DFT results

NiY₅Se₄ in #87
functional: vdW-DF3-opt2
calculated VBM–CBM gap: 0.00 eV

NiPt₂Mo₃Si₃ in #156
functional: PET-OMat-S (machine-learned potential)
incompressibility: 166 GPa

CSe2 in Cmce
functional: HSE
calculated VBM–CBM gap: 2.57 eV

A15 PdV₃
functional: GGA-PBEsol
V/N: 13.4 Å³/atom
measured: volume 13.96 Å³/atom (diffraction)

CuAuK₂Se₂ in #12, (010) biaxial strain, ε_∥ = +1.5%, ε_⊥ = 0
functional: HSE
calculated VBM–CBM gap: 2.38 eV

PdIn in Pm-3m
functional: r²SCAN
a: 3.267 Å
density: 10.54 g/cm³
mean nearest-neighbour distance: 2.829 Å
min. NN distance for Pd: 2.829 Å
measured: a = 3.246 Å (CsCl type)

tau-MnAl in P4/mmm
functional: HSE
remark: doubtful
V/N: 15.2 Å³/atom

Ag₅Eu₄Sr in #123, using the SrCa₄Ag₅ cell parameters
functional: GGA-PBEsol
incompressibility: 51 GPa